PBEsol run on monoclinic Sn6TeS2Se3 (Cm) finished: formation energy = -0.40 eV per atom
WC run on CoCuAl2 (P4/mmm) finished: density of states within about 0.2 eV of the Fermi level = 0.492 states/eV per atom, mean Fermi velocity = 4.428 10⁵ m/s
PW91 run on orthorhombic YAuTi2O6 (Pmn2_1) finished: formation energy = -2.69 eV per atom
PBE+U run on trigonal LuCuCr3O8 (P3m1) finished: formation energy = -2.25 eV per atom
r²SCAN run on SrRu2PbO6 (P4/mmm), at 2 GPa finished: lattice constant a = 3.934 Å, lattice constant c = 7.822 Å, density = 8.132 g/cm³, mean distance to the nearest neighbour = 2.122 Å
PBE run on WMoS2Se2 (P3m1), +3.6% shear strain between [11-20] and [0001] finished: calculated smallest direct gap = 0.968 eV [experimental value: WMoS2Se2 (alloy, P63/mmc): optical gap = 1.74 eV (nanostructure, UV-Vis absorbance)]
PBEsol run on tetragonal ZrTiC2 (P4/mmm) finished: formation energy = -0.83 eV per atom
CHGNet 0.3.0 (machine-learned potential) run on cubic Mg3Cd (Pm-3m) finished: volume = 22.0 Å³ per atom
PBEsol run on cubic KLaHfTiO6 (F-43m), at 2 GPa finished: mean electron effective mass = 0.59 electron masses
LDA run on tetragonal Mg2CdGeO4 (P4mm) finished: calculated band gap = 0.33 eV
PBEsol run on monoclinic Sn3SeTe2 (C2/m), +0.8% uniaxial strain along [010] finished: volume = 29.5 Å³ per atom
GFN1-xTB (tight binding) run on trigonal Si2CGe (P3m1) finished: density of states within about 0.4 eV of the Fermi level = 0.192 states/eV per atom
B3LYP run on CaCl2-type CaBr2, -1.2% biaxial strain in the (100) plane finished: calculated band gap = 6.24 eV
PW91 run on rock-salt CdO finished: calculated band gap = 0.00 eV [experimental value: band gap = 0.84 eV (100 K, thermoreflectance)]
GW (G0W0 from PBE) run on tetragonal LaNbO4 (P-4m2), on the lattice of YNbO4 finished: calculated band gap = 2.02 eV [experimental value: LaNbO4 (C2/c): optical gap = 4.35 eV (from a fit that allows for excitons, at an unstated temperature, by diffuse reflectance, on a powder)]
PBE run on Cd5SSe2Te2 (R3m), -3% biaxial strain in the (0001) plane finished: lattice constant a = 4.332 Å, lattice constant c = 56.10 Å, density = 5.504 g/cm³, mean distance to the nearest neighbour = 2.664 Å, shortest distance from Se to its first shell of neighbours = 2.660 Å, longest distance from Se to its first shell of neighbours = 2.677 Å
PBE run on cubic AgCd (Fd-3m) (remark: without LO-TO splitting) finished: highest zone-center phonon frequency = 143 cm⁻¹
GW (G0W0 from PBE) run on tetragonal SnGeSi6 (P-42m), +2.25% uniaxial strain along [110] finished: calculated smallest direct gap = 0.539 eV
PBEsol run on hexagonal ScB2 (P6/mmm), on the lattice of YB2 finished: mean distance to the nearest neighbour = 2.155 Å, mean distance from the Sc site to its 12 nearest neighbours = 2.686 Å
LDA run on orthorhombic PtNiSi2 (Pmn2_1), -2.4% biaxial strain in the (001) plane finished: volume = 13.0 Å³ per atom
r²SCAN run on rhombohedral In8P7As (R3) finished: volume = 23.9 Å³ per atom
HSE06@PBE run on monoclinic SiC (Cm) finished: calculated smallest direct gap = 1.729 eV [experimental value: SiC (cubic, F-43m): smallest direct gap = 6.0 eV (300 K)]
MACE-MPA-0 (machine-learned potential) run on hexagonal W4GaAlC2 (P-6m2) (remark: without LO-TO splitting) finished: highest zone-center phonon frequency = 396 cm⁻¹
SevenNet-l3i5 (machine-learned potential) run on rhombohedral Mo4TiN5 (R-3m) finished: lowest optical phonon at the zone centre (negative if imaginary) = -122.7 cm⁻¹